Simulation summary

## monoclinic Ca₂ZnCdP₂ (space group P2/m), SL with (m, n) = (2, 2)
r²SCAN results
enthalpy of formation: -0.84 eV atom⁻¹

## orthorhombic Hf₄Co₂NiPd (space group Pmm2), SL with (m, n) = (1, 1)
OFR2 results
average DOS within approximately ±0.4 eV of the Fermi level: 0.730 states/eV per atom

## tetragonal AuZn₃ (space group I4/mmm)
r²SCAN results
mean atomic volume: 14.8 A^3/atom
experimental value: AuZn3 (Pm-3n): volume 15.43 Å³/atom (diffraction)

## tetragonal Ti₂Fe₄AlGa (space group P4/mmm), SL with (m, n) = (1, 1)
PBEsol results
crystallographic density D_x: 7.219 g/cm³
average nearest-neighbor distance: 2.493 Å
a-axis lattice constant: 4.103 Å
c-axis lattice parameter: 5.681 Å
avg. distance from Al to its 8 NNs: 2.491 Å
avg. distance from Ga to its 8 NNs: 2.491 Å